Calculated properties

compound; space group; system; experiment; theory; remark; result
CdSnAsP; Ama2; C2 order with 58% unlike pairs; -; DFT-PBEsol; -; volume 26.5 Å³ per atom
YZrPt₆; P4/mmm; -; -; DFT-PBEsol; without LO-TO splitting; top optical phonon 217 cm⁻¹
MnIn₁₂; Im3̄; -; -; SevenNet-l3i5 (machine-learned potential); -; "elastic constant C11 38.77 GPa; elastic constant C12 35.63 GPa; elastic constant C44 0.20 GPa"
Ti3TaC2N2; R-3m; -; -; PET-OMAD-S (machine-learned potential); -; "elastic constant C44 196.1 GPa; Poisson's ratio (Hill average) 0.235; longitudinal speed of sound in a polycrystal 7.827 km/s; transverse speed of sound in a polycrystal 4.604 km/s; elastic Debye temperature 708.4 K"
tetragonal scheelite bismuth orthovanadate; -; -; BiVO4 (Pbcn): volume 13.44 Å³/atom (diffraction); DFT-r2SCAN; -; volume 12.7 Å³ per atom
Ca₅Au₄Mg; P4/mmm; uniaxial strain ∥ [001]: +1.2%; -; DFT-r2SCAN; -; volume 25.1 Å³ per atom
Nb₂SSeTe₂; P3m1; +0.5% (0001) biaxial strain; -; r2SCAN+rVV10; -; "density of states within about 0.4 eV of the Fermi level 0.727 states/eV per atom; energy relative to the unstrained cell 0.720 meV/atom; mean in-plane stress, positive in tension 0.855 GPa"
Ti₂WP₂; P4/mbm; -; -; DFT-r2SCAN; without LO-TO splitting; top optical phonon 407 cm⁻¹
Ru4Ni5; I4/mmm; on the lattice of Fe4Ni5; -; WC; -; density of states within about 0.2 eV of the Fermi level 1.409 states/eV per atom
vanadium(II) selenide (VSe); P6₃/mmc; -; -; DFT (LDA); not the ground state; "density of states within about 0.2 eV of the Fermi level 1.093 states/eV per atom; mean Fermi velocity 2.245 10⁵ m/s; spin polarisation near the Fermi level 63.27 %; largest spin moment on one atom 2.754 μB"
Al₂Co₅Ni; I4/mmm; keeping the Fe₂Co₅Ni lattice; -; BEEF-vdW; -; net moment 0.84 μB per atom
Cs₂Mg₂KTlTe₄; Cm; shear strain of +3% between the [100] and [010] directions; -; DFT-HSE06; -; "theoretical smallest direct gap 2.542 eV; hole mass (harmonic mean over directions) 0.740 m_e; energy relative to the unstrained cell 1.388 meV/atom; shear stress 0.346 GPa"